Computed values

| compound | symmetry | case | method | remark | result | experiment |
|---|---|---|---|---|---|---|
| Zn2Hg3SeTe4 | Cm, #8 | - | GGA-PBE | - | arithmetic mean of the Voigt and Reuss shear moduli 15.96 GPa; E_VRH 42.12 GPa; ν_VRH 0.319; longitudinal wave speed cL in a polycrystal 2.982 km/s; aggregate shear-wave velocity VS 1.536 km/s; Debye temperature derived from elastic moduli 160.6 K | - |
| corundum-type In2O3 | R-3c | (0001) surface, 4.8 Å film | HSE06@PBE | - | ionization energy 6.78 eV | In2O3 (Ia-3): ionisation energy = 8.15 eV |
| TaTiC2 | R-3m, #166 | - | GGA-PBEsol | - | atomic volume 10.5 Å³/atom | - |
| Al2Ga3P3As2(11-20) surface | R3m, #160 | 5.8 Å thick | GGA-PBE | doubtful: it includes the strain energy of another functional's geometry | γ_surf 0.76 J m-2 | - |
| Si6Ge5Sn | P3m1, #156 | neutral native germanium interstitial (Ge_i), 36-atom supercell, elemental reference states | GGA-PBE | - | formation energy E_f 2.47 eV | - |
| hcp Zn | P63/mmc | (0001) surface, 9.8 Å film | GGA-PBE | - | work function Φ 4.09 eV | work function = 4.4 eV (single crystal, (0001) face, photoemission) |
| half-Heusler CuMgSb | - | mercury-for-copper substitution (Hg_Cu), 1 out of 8 | rev-vdW-DF2 | - | N(E) within ~0.4 eV of EF 0.173 states/eV per atom | - |
| ZrCu2P2(0001) surface | P-3m1, #164 | 12.2 Å thick | GGA-PBEsol | - | γ_surf 0.81 J m-2 | - |
| 4Hb-TaSe2 | P63/mmc | - | r2SCAN+D3(BJ) | - | N(E) within ~0.4 eV of EF 0.531 states/eV per atom | - |
| rutile IrO2(001) surface | - | 4.7 Å thick | GGA-PBE | doubtful: it includes the strain energy of another functional's geometry | γ_surf 2.62 J m-2 | - |
| MnP-type NiGe(100) surface | - | 10.6 Å thick | GGA-PBEsol | - | work function Φ 4.68 eV | - |
| Ru3YB2 | P6/mmm, #191 | - | MACE-MPA-0 (machine-learned potential) | - | atomic volume 13.3 Å³/atom | volume = 13.13 Å³/atom (diffraction) |
| rock-salt YN | Fm-3m | (110) surface, 3.5 Å film | GGA-PBE | - | ionization energy 2.71 eV | - |
| MoSSe | P-3m1, #164 | sheet, layer count 1 | HSE06@PBE | - | computed band gap 2.26 eV | MoSSe (P3m1): optical gap = 1.78 eV (film, 1 layer, 0 K, photoluminescence of the neutral exciton) |
| HfO2(100) surface | P4_2/nmc, #137 | 21.6 Å thick | PW91 | doubtful: it includes the strain energy of another functional's geometry | γ_surf 1.44 J m-2 | - |
| MoSi2C3 | Imm2, #44 | - | GGA-PBE | - | enthalpy of formation 0.22 eV/atom | - |